Computed values

PrAgAs2 in #62 | r²SCAN | volume per atom 22.3 Å3/atom [measured: volume 21.57 Å³/atom (diffraction)]
C6H7BrClN in Pca21 | r2SCAN+rVV10 | volume per atom 11.4 Å3/atom [measured: volume 11.94 Å³/atom (200 K, diffraction)]
Ra3SiO5 in #140 | r²SCAN | volume per atom 18.1 Å3/atom
La3Ir2Ga3 in #63 | r²SCAN | volume per atom 23.0 Å3/atom
Ti4AsTe5 in #12 | r²SCAN | volume per atom 24.4 Å3/atom
NaPuTeSe in #160 | r2SCAN+rVV10 | volume per atom 29.3 Å3/atom
C10H10N4O in #9 | r2SCAN+rVV10 | volume per atom 9.3 Å3/atom
Cs3At2Br in #164 | r2SCAN+rVV10 | volume per atom 55.3 Å3/atom
Ba4CuAu3 in #25 | r²SCAN | volume per atom 33.5 Å3/atom
La5Co2Pt in I4/mcm | r²SCAN | volume per atom 25.4 Å3/atom
Ta2O5 in C2/m | r²SCAN | volume per atom 17.5 Å3/atom [measured: Ta2O5 (Pmmm): volume 12.73 Å³/atom (diffraction)]
Cu3Te2 in #11 | r²SCAN | volume per atom 19.9 Å3/atom
Li2Ca3N6 in #51 | r²SCAN | volume per atom 12.3 Å3/atom
Sc2Zr3Co2 in #12 | r²SCAN | volume per atom 19.8 Å3/atom
D022 TaGa3 | r²SCAN | volume per atom 15.6 Å3/atom [measured: volume 16.05 Å³/atom (diffraction)]
LiMgPtSb in #216 | r²SCAN | volume per atom 17.0 Å3/atom
CaEu2UO6 in #14 | r²SCAN | volume per atom 14.9 Å3/atom
C16H13ClO2 in P21 | r2SCAN+rVV10 | volume per atom 9.6 Å3/atom
ScPd6Au2 in #136 | r²SCAN | volume per atom 15.8 Å3/atom
Mg2Mn3O8 in #160 | r2SCAN+U | volume per atom 10.7 Å3/atom
NaAgCu2Cl4 in #121 | r²SCAN | volume per atom 23.1 Å3/atom
Y2Co2Sn in #15 | r²SCAN | volume per atom 20.3 Å3/atom
VRhAl5 in P4/mmm | r²SCAN | volume per atom 15.7 Å3/atom
KTlZnCl4 in #11 | r2SCAN+rVV10 | volume per atom 27.5 Å3/atom